## GaSbO4 [Pnc2]
GGA-PBEsol results
Θ$_D$ (elastic): 572.9 K

## gadolinium oxide GdO$_2$ [C2/m, No. 12]
GGA-PBEsol results
Θ$_D$ (elastic): 375.9 K

## Mg-Y-Au compound MgYAu$_2$ [Amm2, No. 38]
PET-OMAD-S (machine-learned potential) results
Θ$_D$ (elastic): 193.7 K

## K2AlH5 [P4/mmm]
GGA-PBEsol results
Θ$_D$ (elastic): 431.4 K

## Ni2CuSn [P4/mmm]
r²SCAN results
Θ$_D$ (elastic): 372.0 K

## calcium silver arsenide CaAgAs [P-62m, No. 189]
r²SCAN results
Θ$_D$ (elastic): 315.5 K
experiment: Debye temperature = 278 K (single crystal, calorimetric, low-temperature Cp/T fit with T^3 and T^5 terms)

## CaRhO6Br [P312]
r²SCAN results
Θ$_D$ (elastic): 503.3 K

## copper niobium oxide CuNbO$_3$ [C2/m, No. 12]
r²SCAN results
Θ$_D$ (elastic): 324.2 K

## titanium bismuth arsenide Ti$_2$BiAs [R-3m, No. 166]
r²SCAN results
Θ$_D$ (elastic): 311.6 K

## MgCdSi2As4 [I-4]
r²SCAN results
Θ$_D$ (elastic): 323.0 K

## Ag$_2$Zn$_2$AlGaTe$_6$ [P1, No. 1]
GGA-PBEsol results
Θ$_D$ (elastic): 198.6 K

## In$_3$Al$_2$AsSb$_4$ [Imm2, No. 44]
SevenNet-0 (machine-learned potential) results
Θ$_D$ (elastic): 180.2 K